Simulation summary

crystal; symmetry; system; theory; remark; calculated Eg (direct) [eV]; experiment
AlGa₂LuO₆; #146; -; HSE06@PBE; -; 5.361; -
Li₂NbO₆Ta; #146; -; HSE06; -; 4.979; -
AlGa₂N₃; #156; -; vdW-DF-cx; -; 2.300; AlGa2N3 (alloy, P63mc): band gap = 4.09 eV (film, photoluminescence peak)
O₄Sn₃Zn; #99; at a pressure of 3 GPa; HSE06@PBE; -; 1.729; -
Ba₂LaO₆Ta; #148; -; HSE03; -; 5.064; -
Ag2TaNbO6; R3; -1.5% biaxial strain in the (0001) plane; HSE06; -; 3.076; -
GeLa₂MgO₆; #123; -; PBE0@PBE; -; 5.606; -
AlB₂In₃N₆; #8; at a pressure of 10 GPa; LDA; -; 0.799; -
HfO2; P42/nmc; -3% biaxial strain in the (001) plane; HSE06@PBE; -; 6.561; unstrained HfO2 (phase not stated): smallest direct gap = 5.9 eV
BGaIn₂P₄; #6; shear strain of +1.5% between the [010] and [001] directions; HSE06@PBE; -; 0.811; -
O₄TiZr; #115; -; GW (G0W0 from PBE); -; 3.890; O4TiZr (alloy, Pbcn): band gap = 3.65 eV (diffuse reflectance at room temperature)
Br₂CdCl₂Zn; #8; under biaxial strain of +2% in the (100) plane; LDA; -; 3.058; -
β-Bi₂O₃; -; -; PBE; -; 1.650; band gap = 2.58 eV (β, tetragonal)
alpha-PbO2-type O₂Ti; -; -; PBE; -; 2.557; O2Ti (anatase, I41/amd): smallest direct gap = 3.5 eV
Al₂O₃; #33; under biaxial strain of +1.2% in the (010) plane; r2SCAN; -; 5.822; unstrained Al2O3 (α, R-3c): band gap = 8.8 eV (300 K)
CuPt-ordered In2PAs; R3m; -; rSCAN; -; 0.280; -
B₃GaN₄; #44; at a pressure of 3 GPa; r²SCAN+D3(BJ); -; 2.466; -
fluorite CdF₂; -; with the lattice vectors of CaF₂; GW (G0W0 from PBE); -; 5.885; unstrained CdF2 (Fm-3m): smallest direct gap = 8.7 eV
O₆Sr₂TiZr; #38; at a pressure of 2 GPa; LDA+U; -; 3.189; -
MgZn3S4; P3m1; -1.5% biaxial strain in the (0001) plane; r²SCAN+D3(BJ); -; 2.965; Zn0.75Mg0.25S (alloy, P63mc): band gap = 3.95 eV (film, 300 K, optical transmission)
In2AlAsSb2; P3m1; +3% biaxial strain in the (0001) plane, other dimensions held; HSE06; doubtful: the gap is so narrow that the bands may be crossed or inverted; 0.075; -
Ga2TeSe; P3m1; +1.6% biaxial strain in the (0001) plane; HSE06@PBE; -; 0.616; GaTe0.5Se0.5 (alloy, monoclinic, C2/m): band gap = 1.8 eV (nanostructure, photoluminescence)
rhombohedral F₃Ga; -; -; HSE06@PBE; -; 7.452; band gap = 9.6 eV (rhombohedral)
AlInPSb; #25; uniaxial strain ∥ [001]: +2.4%; HSE06@PBE; -; 0.773; -
BaO₃Ti; #38; uniaxial strain ∥ [100]: +1.5%; GW (G0W0 from PBE); -; 4.191; unstrained BaO3Ti (tetragonal, P4mm): smallest direct gap = 3.05 eV (single crystal, 298 K, from k^2 extrapolation, optical absorption edge)
Li₂O₆SbTa; #148; -; HSE06@PBE; -; 5.046; -
HfPtS₄; #10; under biaxial strain of -3.6% in the (100) plane; GW (G0W0 from PBE); -; 1.495; -
BiLi₂NbO₆; #148; at a pressure of 4 GPa; HSE06@PBE; -; 3.191; -
AlO₄Ta; #65; -; HSE06; -; 3.411; -
HfO₄Zr; #7; at a pressure of 8 GPa; PBEsol; -; 4.258; -
Bi2O2Se; I4/mmm; -3% uniaxial strain along [001]; revPBE; -; 1.479; -
zinc-blende CSn; -; -; HSE03; -; 1.462; -